{"compound": "CsRbAgBiCl6", "space_group": "F-43m", "method": "DFT-LDA", "average electron effective mass [m₀]": 0.35}
{"compound": "Sc2V2PtCu", "space_group": "P4/mmm", "system": "at p = 12 GPa", "method": "optB88-vdW", "calculated band gap [eV]": 0.0}
{"compound": "GaSbTe3", "space_group": "Cc", "method": "PET-OMAD-S (machine-learned potential)", "remark": "without LO-TO splitting", "ω_max(Γ) [cm⁻¹]": 210}
{"compound": "HfTiO4", "space_group": "I41/amd", "system": "same cell size and shape as HfSiO4", "method": "PBE+D3(BJ)-ATM", "average high-frequency dielectric constant": 4.953, "polarization-averaged long-wavelength refractive index": 2.226, "Δn (n_e − n_o)": 0.167, "measured": "HfTiO4 (orthorhombic, Pbcn): refractive index = 2.2 (film, at 550 nm, annealed, XPS Hf:Ti 0.38:0.62)"}
{"compound": "Li5NCl2", "space_group": "R-3m", "system": "under uniaxial strain of -0.75% in the [1-100] direction", "method": "GGA-PBEsol", "remark": "without LO-TO splitting", "ω_max(Γ) [cm⁻¹]": 653}
{"compound": "Al6Te7", "space_group": "P21/m", "system": "same cell size and shape as Al6Se7", "method": "r2SCAN meta-GGA", "density of states N(E) averaged over approximately E_F ± 0.4 eV [states/eV per atom]": 0.193}
{"compound": "WCu", "space_group": "P4/mmm", "system": "(001) plane strained biaxially by -1%", "method": "GGA-PBEsol", "a [angstrom]": 2.592, "c lattice constant [angstrom]": 4.023, "calculated density [g cm⁻³]": 15.20, "mean distance to the closest neighbouring atom [angstrom]": 2.592, "shortest Cu–neighbor distance in the first coordination shell [angstrom]": 2.592, "longest Cu–neighbour distance in the first coordination sphere [angstrom]": 2.721}
{"compound": "PbZnSSe", "space_group": "Pmm2", "method": "MS2", "remark": "doubtful: it includes the strain energy of another functional's geometry", "enthalpy of formation [eV per atom]": -0.4}
{"compound": "CrFe3O6", "space_group": "R3", "method": "CHGNet 0.3.0 (machine-learned potential)", "Hill-averaged shear modulus G_H [GPa]": 53.87, "modulus of elasticity (Hill average) [GPa]": 143.1, "single-crystal elastic constant C11 [GPa]": 222.4, "single-crystal elastic constant C12 [GPa]": 117.7, "single-crystal elastic constant C13 [GPa]": 98.00, "single-crystal elastic constant C33 [GPa]": 186.0}
{"compound": "InGa3O6", "space_group": "Cm", "system": "under uniaxial strain of +0.8% in the [001] direction", "method": "GGA-PBE", "E_strained − E_unstrained [meV per atom]": 0.417, "applied uniaxial stress (σ > 0 for tension) [GPa]": 1.542}
{"compound": "rocksalt YN", "method": "r2SCAN meta-GGA", "average volume per atom [Å^3/atom]": 15, "measured": "volume = 14.65 Å³/atom (diffraction)"}
{"compound": "1T-NbSe2", "space_group": "P-3m1", "method": "PBE+D3(BJ)", "density of states N(E) averaged over approximately E_F ± 0.2 eV [states/eV per atom]": 0.551, "avg. Fermi velocity v_F [10⁵ m/s]": 5.093}
{"compound": "TaNbO5", "space_group": "Pmn21", "system": "(001) plane strained biaxially by +3%", "method": "DFT-LDA", "a [angstrom]": 3.926, "unit-cell parameter b [angstrom]": 3.984, "c lattice constant [angstrom]": 12.59, "calculated density [g cm⁻³]": 5.970, "mean distance to the closest neighbouring atom [angstrom]": 1.878, "shortest Nb–neighbor distance in the first coordination shell [angstrom]": 1.784}
{"compound": "hexagonal FeSe", "space_group": "P63/mmc", "system": "+1.5% biaxial strain in the (0001) plane", "method": "GGA-PBE", "relative change in the (0001) interplanar spacing [%]": -0.765}
{"compound": "Ga4P3Sb", "space_group": "Cm", "method": "GGA-PBEsol", "softest optical mode frequency at q = 0 (negative if unstable) [cm⁻¹]": 51.83}
{"compound": "ScInGaN3", "space_group": "P3m1", "method": "PET-OMAD-S (machine-learned potential)", "remark": "without LO-TO splitting", "ω_max(Γ) [cm⁻¹]": 619}
{"compound": "NbVO5", "space_group": "Cc", "system": "uniaxial [001] strain of +4.5%, laterally clamped", "method": "GGA-PBE", "mean distance to the closest neighbouring atom [angstrom]": 1.781, "shortest Nb–neighbor distance in the first coordination shell [angstrom]": 1.818, "longest Nb–neighbour distance in the first coordination sphere [angstrom]": 2.307}
{"compound": "CuNiF4", "space_group": "Cmmm", "method": "WC", "density of states N(E) averaged over approximately E_F ± 0.2 eV [states/eV per atom]": 0.795, "spin polarisation in the vicinity of the Fermi level [%]": -6.36, "largest on-site spin moment [μ_B]": 1.620}
{"compound": "Fe2AlB2 MAB phase", "method": "GGA-PBE", "average volume per atom [Å^3/atom]": 9, "measured": "volume = 9.28 Å³/atom (diffraction)"}
{"compound": "w-BN", "space_group": "P63mc", "method": "PET-OMat-S (machine-learned potential)", "softest optical mode frequency at q = 0 (negative if unstable) [cm⁻¹]": 457.7}
{"compound": "InCu2", "space_group": "P6/mmm", "method": "GGA-PBEsol", "density of states N(E) averaged over approximately E_F ± 0.2 eV [states/eV per atom]": 0.223, "avg. Fermi velocity v_F [10⁵ m/s]": 11.10, "direction-averaged ω_p [eV]": 7.478, "ab-plane unscreened plasma frequency [eV]": 7.606, "free-carrier plasma energy in the c direction [eV]": 7.214, "mean ρ_0 × λ over crystal directions [10⁻¹⁶ Ω m²]": 10.62}
{"compound": "MgZnO2", "space_group": "R3m", "system": "(0001) plane strained biaxially by +1.6%", "method": "GGA-PBEsol", "relative change in the (0001) interplanar spacing [%]": -1.188}
{"compound": "AgZn3SbO6", "space_group": "R-3c", "method": "PW91", "remark": "doubtful: it includes the strain energy of another functional's geometry", "enthalpy of formation [eV per atom]": -1.1}
{"compound": "cubic Ca2Ge", "method": "GGA-PBE", "remark": "doubtful", "average high-frequency dielectric constant": 12.41}